First-principles data

LuTaS4 [C2/c] by DFT-PBEsol → theoretical minimum vertical band gap 0.381 eV
ordered Cs0.5Rb0.5AuIF2 [Cm] by DFT-HSE06 → theoretical minimum vertical band gap 1.762 eV
NaCaP [F-43m] by r2SCAN50 → theoretical minimum vertical band gap 4.954 eV
Sr4Ti3O10 [I4/mmm] by revM06 → theoretical minimum vertical band gap 5.720 eV
greenockite (CdS), +1% uniaxial strain along [0001] by B3PW91 → theoretical minimum vertical band gap 2.482 eV; vs observed: unstrained CdS (P63mc): band gap = 2.42 eV
Ag2HfI6 [R-3], on the lattice of Na2HfI6 by TASK → theoretical minimum vertical band gap 2.373 eV
K2CaH3F [Immm], -1% biaxial strain in the (001) plane by DD-r2SCANH → theoretical minimum vertical band gap 6.500 eV
LiTaTe2 [P63/mmc] by DFT-HSE06 → theoretical minimum vertical band gap 1.242 eV
ordered Cs0.5K0.5CdAs0.25P0.75 [Cm], at 1 GPa by CAM-B3LYP → theoretical minimum vertical band gap 3.213 eV
ordered In0.2Al0.8P0.6Sb0.4 [R3m] by AK13 → theoretical minimum vertical band gap 1.528 eV
Pb3SnS2Se2 [Cmmm] by DFT-HSE06 → theoretical minimum vertical band gap 0.180 eV
Ba2CuAgCd2S5 [Cm], +0.75% biaxial strain in the (001) plane by DFT-HSE06 → theoretical minimum vertical band gap 2.003 eV, E_strained − E_unstrained 0.734 meV atom⁻¹, ⟨σ∥⟩ (tension positive) 0.649 GPa